{"compound": "AgCuZnSiSe4", "space_group": "#82", "system": "(100) in-plane biaxial strain of -1%", "method": "DFT-PBEsol", "E(ε) − E(0) [meV per atom]": 0.988, "average in-plane normal stress (+ tensile, − compressive) [GPa]": -0.720}
{"compound": "Hf2TaWC4", "space_group": "I4/mmm", "method": "DFT-PBEsol", "average volume per atom [Å^3/atom]": 11.3}
{"compound": "MgAg2SiSe4", "space_group": "#82", "method": "hybrid DFT (HSE06)", "heat of formation [eV/atom]": -0.65}
{"compound": "PbO", "space_group": "#225", "experiment": "PbO (P4/nmm): volume = 19.88 Å³/atom (300 K, diffraction)", "method": "DFT-PBEsol", "average volume per atom [Å^3/atom]": 17.4}
{"compound": "NbSbP2O10", "space_group": "P4mm", "method": "hybrid DFT (HSE06)", "calculated E_gap [eV]": 3.30}
{"compound": "Mg2Si", "space_group": "Fm-3m", "system": "-2% biaxial strain in the (111) plane", "experiment": "unstrained Mg2Si (Fm-3m): volume = 21.34 Å³/atom (diffraction)", "method": "SevenNet-0 (machine-learned potential)", "average volume per atom [Å^3/atom]": 21.0}
{"compound": "Li2O", "space_group": "Fm-3m", "system": "+4.5% shear strain between [001] and [110]", "experiment": "unstrained Li2O (antifluorite (C1), Fm-3m): refractive index = 1.644 (at 589 nm)", "method": "HSE06+BSE", "binding energy of the first direct exciton [eV]": 0.953, "photon energy of the first optically allowed exciton resonance [eV]": 6.146, "refractive index at λ = 589 nm from the Bethe–Salpeter equation": 1.824}
{"compound": "GeC", "space_group": "#136", "method": "PBEsol+SOC", "remark": "doubtful: it includes the strain energy of another functional's geometry", "structural energy difference relative to the R3m form [meV per atom]": 103.3}
{"compound": "GaAlB2Sb4", "space_group": "#25", "system": "(001) in-plane biaxial strain of +2%", "method": "DFT (LDA)", "calculated E_gap [eV]": 0.00}
{"compound": "SrAgZnGa", "space_group": "#160", "method": "DFT (LDA)", "remark": "doubtful: it includes the strain energy of another functional's geometry", "heat of formation [eV/atom]": -0.26}
{"compound": "NaAgS", "space_group": "#67", "method": "DFT (r2SCAN)", "shear sound speed (polycrystalline) [km s⁻¹]": 1.481, "ΘD (elastic) [K]": 172.7}
{"compound": "Sn2Cd3S2Te3", "space_group": "#12", "system": "with the lattice vectors of Sn2Ge3S2Te3", "method": "PET-MAD-S 1.6 (machine-learned potential)", "remark": "without LO-TO splitting", "top zone-centre optical mode [cm-1]": 244}
{"compound": "Ga2NSb", "space_group": "#26", "method": "DFT-PBEsol", "remark": "without LO-TO splitting", "top zone-centre optical mode [cm-1]": 557}
{"compound": "In7AsSb6", "space_group": "#160", "method": "DFT (r2SCAN)", "DOS within ~0.4 eV of EF [states/eV per atom]": 0.059}
{"compound": "RbSc2Cl7", "space_group": "#65", "system": "+3% biaxial strain in (001), no Poisson relaxation", "method": "r²SCAN+D3(BJ)", "remark": "without LO-TO splitting", "top zone-centre optical mode [cm-1]": 275}
{"compound": "gray As", "space_group": "#166", "system": "ε_[11-20] = -2%, uniaxial", "experiment": "unstrained As (amorphous): band gap = 1.18 eV (300 K)", "method": "HISS", "calculated E_gap [eV]": 0.00}